{"compound": "Sr2Zn5Ga3", "space_group": "P-4m2", "method": "r²SCAN", "remark": "metallic, and in good metals electrons carry most of the heat", "K/G": 2.01, "longitudinal sound velocity vL [km/s]": 4.06, "shear-wave speed cs [km/s]": 2.22, "average sound velocity [km/s]": 2.47, "Debye temperature [K]": 271, "theoretical minimum κL [W/m·K]": 0.64}
{"compound": "YIrGa5", "space_group": "P4/mmm", "method": "r²SCAN", "elastic constant C11 [GPa]": 192, "elastic constant C12 [GPa]": 36.0, "elastic constant C13 [GPa]": 68.3, "elastic constant C33 [GPa]": 178, "elastic constant C44 [GPa]": 51.8, "elastic constant C66 [GPa]": 36.3}
{"compound": "Rb2TeOF4", "space_group": "Cmcm", "method": "r²SCAN", "average partial charge on rubidium by Bader partitioning [e]": 0.91, "average partial charge on tellurium by Bader partitioning [e]": 2.53, "average partial charge on oxygen by Bader partitioning [e]": -1.21, "average partial charge on fluorine by Bader partitioning [e]": -0.79}
{"compound": "PuP4O12", "space_group": "P-1", "method": "r²SCAN", "net magnetization [T]": 0.21}
{"compound": "HfZrCo2", "space_group": "P4/mmm", "method": "r²SCAN", "Fermi-level DOS including spin-orbit effects [per eV per atom]": 0.44, "E_coh (SOC) [eV atom⁻¹]": 5.58}
{"compound": "Sn3VBr8", "space_group": "R-3m", "method": "r2SCAN+U+rVV10 shifted to the HSE06 gap", "RI at 589 nm (polarization ⊥ c)": 2.39, "refractive index for 589 nm light polarised parallel to the c-axis": 2.27}
{"compound": "Ca4Zn3Sn", "space_group": "R-3m", "method": "r²SCAN", "3d orbital population per Zn atom (occupied states)": 10, "mean energy of the filled zinc 3d states measured from the Fermi level [eV]": -7.21, "5s orbital population per Sn atom (occupied states)": 1.7, "mean energy of the filled tin 5s states measured from the Fermi level [eV]": -7.18, "5p orbital population per Sn atom (occupied states)": 4.2, "mean energy of the filled tin 5p states measured from the Fermi level [eV]": -1.72}
{"compound": "Ba2CuCr2F14", "space_group": "C2/c", "method": "r2SCAN+U", "effective electron mass along c* [m_0]": 19, "a-axis electron effective mass [m_0]": 34}
{"compound": "ZnCo2F6", "space_group": "P-31m", "method": "r2SCAN+U", "principal EFG component Vzz at the Zn site [×10²¹ V/m²]": 0.70, "EFG asymmetry parameter η at the Zn site": 0.00, "magnitude of the Zn quadrupole coupling constant [MHz]": 2.07, "highest ν_NQR(Zn) [MHz]": 0.620, "principal EFG component Vzz at the Co site [×10²¹ V/m²]": 9.78, "EFG asymmetry parameter η at the Co site": 0.00}
{"compound": "Sc4PdAu3", "space_group": "Pmmm", "method": "r²SCAN", "elastic constant C11 [GPa]": 155, "elastic constant C12 [GPa]": 99.0, "elastic constant C13 [GPa]": 98.3, "elastic constant C22 [GPa]": 176, "elastic constant C23 [GPa]": 77.9, "elastic constant C33 [GPa]": 177}
{"compound": "Cs2Cu2IrO6", "space_group": "R-3m", "method": "r2SCAN+U", "magnitude of the Cu spin magnetic moment with spin-orbit coupling [Bohr magnetons]": 0.24}
{"compound": "Y2Pd4InGe3", "space_group": "P-4m2", "method": "r²SCAN", "B0 [GPa]": 119}
{"compound": "La3Ni2Ge3", "space_group": "Cmcm", "method": "r²SCAN", "principal EFG component Vzz at the Ni site [×10²¹ V/m²]": 6.40, "EFG asymmetry parameter η at the Ni site": 0.06, "magnitude of the Ni quadrupole coupling constant [MHz]": 25.1, "highest ν_NQR(Ni) [MHz]": 12.6}
{"compound": "YScPt2", "space_group": "Amm2", "method": "r²SCAN", "reflectivity for light of wavelength 450 nm [%]": 48, "reflectivity for light of wavelength 550 nm [%]": 52, "reflectivity for light of wavelength 633 nm [%]": 48, "reflectivity for light of wavelength 650 nm [%]": 46}
{"compound": "C30H36Br2N2O4", "space_group": "P-1", "method": "r2SCAN+rVV10", "magnitude of the Br quadrupole coupling constant [MHz]": 595, "highest ν_NQR(Br) [MHz]": 302}
{"compound": "Cs2KFe(CN)6", "space_group": "P21/c", "method": "r²SCAN", "cell volume per atom [Å3/atom]": 21.7, "experiment": "volume 20.92 Å³/atom (diffraction)"}
{"compound": "NaYP4O12", "space_group": "P21/c", "method": "r2SCAN shifted to the HSE06 gap", "threshold energy for direct absorption of 1 per micrometer [eV]": 8.23, "computed onset energy in excess of the band gap Eg [eV]": 0.51, "threshold energy for direct absorption of 10 per micrometer [eV]": 8.54, "direct contribution to the absorption coefficient at 589 nm [per μm]": 0.00, "ideal solar conversion efficiency of a 0.5 micron thick PV cell without phonon-assisted absorption [%]": 0.0}
{"compound": "Na2AgPbF6", "space_group": "R3", "method": "r²SCAN", "interband imaginary permittivity ε″ at 0.5 eV": 3.2, "interband imaginary permittivity ε″ at 0.75 eV": 9.2, "interband imaginary permittivity ε″ at 1 eV": 0.39, "interband imaginary permittivity ε″ at 1.25 eV": 0.11, "interband imaginary permittivity ε″ at 1.5 eV": 0.55, "interband imaginary permittivity ε″ at 2 eV": 0.12}
{"compound": "LaSc2Fe", "space_group": "P4/mmm", "method": "r²SCAN", "interband imaginary permittivity ε″ at 0.5 eV": 40, "interband imaginary permittivity ε″ at 0.75 eV": 32, "interband imaginary permittivity ε″ at 1 eV": 31, "interband imaginary permittivity ε″ at 1.25 eV": 28, "interband imaginary permittivity ε″ at 1.5 eV": 27, "interband imaginary permittivity ε″ at 2 eV": 19}
{"compound": "Nb4InB2P", "space_group": "P-6m2", "method": "r²SCAN", "magnitude of the B quadrupole coupling constant [MHz]": 0.080, "highest ν_NQR(B) [MHz]": 0.040, "principal EFG component Vzz at the P site [×10²¹ V/m²]": -1.09, "EFG asymmetry parameter η at the P site": 0.00}
{"compound": "Y3Fe2Ru4", "space_group": "P-1", "method": "r²SCAN", "bare plasma frequency ωpl [eV]": 2.92, "Fermi-surface rms average of vF [×10⁵ m/s]": 2.65, "resistivity–mean free path product (ρλ) [×10⁻¹⁶ Ω m²]": 16.8, "minimum plasma energy ħω_p [eV]": 2.33, "maximum Drude plasma frequency [eV]": 3.55, "product of resistivity and electron mean free path along the most favourable axis [×10⁻¹⁶ Ω m²]": 11.6}
{"compound": "Sr2CaAl2As4", "space_group": "C2/m", "method": "r2SCAN+rVV10", "principal EFG component Vzz at the Sr site [×10²¹ V/m²]": 0.80, "EFG asymmetry parameter η at the Sr site": 0.55, "magnitude of the Sr quadrupole coupling constant [MHz]": 5.90, "highest ν_NQR(Sr) [MHz]": 0.959, "principal EFG component Vzz at the Ca site [×10²¹ V/m²]": 3.62, "EFG asymmetry parameter η at the Ca site": 0.06}
{"compound": "BaCuCo2F8", "space_group": "P-1", "method": "r2SCAN+U shifted to the HSE06 gap", "n (λ = 589 nm, E at 32° to a)": 1.48, "principal refractive index at 589 nm (43° from b)": 1.55, "refractive index at 589 nm at 27° to the c axis": 1.56}
{"compound": "Sr2Au3Sn5", "space_group": "Ibam", "method": "r²SCAN", "average partial charge on strontium by Bader partitioning [e]": 1.45, "average partial charge on gold by Bader partitioning [e]": -1.08, "average partial charge on tin by Bader partitioning [e]": 0.06}
{"compound": "Ti3CoAl3Si2", "space_group": "P-62m", "method": "r²SCAN", "average partial charge on titanium by Bader partitioning [e]": 1.28, "average partial charge on cobalt by Bader partitioning [e]": -3.61, "average partial charge on aluminum by Bader partitioning [e]": 1.61, "average partial charge on silicon by Bader partitioning [e]": -2.54}
{"compound": "Na3V(SO4)3", "space_group": "P-1", "method": "HSE06", "computed minimum direct band gap [eV]": 2.97}
{"compound": "YbAuAs", "space_group": "P63/mmc", "method": "r²SCAN", "Fermi-level DOS including spin-orbit effects [per eV per atom]": 0.44}
{"compound": "Ti3NiIr2In2Ga", "space_group": "Amm2", "method": "r²SCAN", "4p orbital population per Ga atom (occupied states)": 2.5, "mean energy of the filled gallium 4p states measured from the Fermi level [eV]": -3.57}
{"compound": "CaIn6Bi2", "space_group": "C2/m", "method": "r2SCAN+rVV10", "bulk resistivity times mean free path along the axis where the product is largest [×10⁻¹⁶ Ω m²]": 20.9}
{"compound": "Zr3TaC2N2", "space_group": "R-3m", "method": "r²SCAN", "average partial charge on zirconium by Bader partitioning [e]": 2.01, "average partial charge on tantalum by Bader partitioning [e]": 1.99, "average partial charge on carbon by Bader partitioning [e]": -2.06, "average partial charge on nitrogen by Bader partitioning [e]": -1.94}
{"compound": "MnGaF5", "space_group": "Immm", "method": "HSE06", "computed minimum direct band gap [eV]": 4.90}
{"compound": "Pd4Ag3Au2", "space_group": "C2/m", "method": "r²SCAN", "Fermi-level DOS including spin-orbit effects [per eV per atom]": 0.33}